Calculated properties

With HSE06 hybrid DFT, we obtain for IrPt2Al3 (No. 65) a volume of 14 Å³ per atom.
With r²SCAN+D3(BJ), we obtain for BaCaMo4O8 (No. 38) an energy of formation of -2.1 eV per atom.
With r²SCAN+D3(BJ)-ATM, we obtain for BaPdGe3 (No. 107) a calculated band gap of 0.0 eV.
With r2SCAN meta-GGA, we obtain for Fr2PdPtH4 (No. 38) (remark: doubtful) a calculated band gap of 0.3 eV.
Calculations on B2 PdCu with PET-OMat-S (machine-learned potential) yield a volume of 14 Å³ per atom. In the lab, it shows a volume of 13.34 Å³/atom (diffraction).
Calculations on MgCu4P2 (P42/mnm) (-0.8% biaxial strain in the (001) plane) with DFT (PBEsol) yield a density of states within about 0.4 eV of the Fermi level of 0.165 states/eV per atom, an energy relative to the unstrained cell of 0.923 meV/atom and a mean in-plane stress, positive in tension of -1.377 GPa.
Calculations on BaZn2Ni (No. 160) with PET-OMat-S (machine-learned potential) yield an energy of formation of -0.2 eV per atom.
With HSE06 hybrid DFT, we obtain for sodium yttrium oxide (No. 194) (-2% uniaxial deformation along [11-20]) a calculated band gap of 5.6 eV.
With DFT (PBEsol), we obtain for NaAgO (No. 67) a hole mass (harmonic mean over directions) of 0.625 m_e, a shear modulus (Hill average) of 23.89 GPa, a Young's modulus (Hill average) of 63.20 GPa, a Poisson's ratio (Hill average) of 0.323 and a longitudinal speed of sound in a polycrystal of 4.124 km/s.
With rev-vdW-DF2, we obtain for ScIn2AlN4 (No. 160) a volume of 11 Å³ per atom.
Calculations on LiAlSiSe4 (I-4) with DFT (PBEsol) yield a calculated band gap of 2.5 eV.
Calculations on YAlO2S (P4mm) with BLYP yield a lowest optical phonon at the zone centre (negative if imaginary) of 186.4 cm⁻¹, a mean electronic relative permittivity of 4.453, a long-wavelength refractive index (mean over directions) of 2.110 and a birefringence (extraordinary less ordinary index) of -0.004.
With r²SCAN+rVV10, we obtain for rhombohedral lanthanum iron oxide (No. 167) (-1% uniaxial deformation along [0001]) a calculated band gap of 0.0 eV.
With PET-OMAD-S (machine-learned potential), we obtain for NbMo (No. 35) (remark: without LO-TO splitting) a top optical phonon of 239 cm⁻¹.
Calculations on LiZn2GaSe4 (No. 121) with PBEsol+D3(BJ) yield an energy of formation of -0.7 eV per atom.
Calculations on γ-caesium lead triiodide (No. 62) with HSE06 hybrid DFT yield a lowest optical phonon at the zone centre (negative if imaginary) of 14.72 cm⁻¹.